How well do first-principles methods describe La5Ge2C2 (Pbam)?

### Volume
| source | value | notes |
|---|---|---|
| r2SCAN+rVV10 | 25.32 Å³/atom | calculated |
| r²SCAN | 25.71 Å³/atom | calculated |
| measured | 27.27 Å³/atom | diffraction |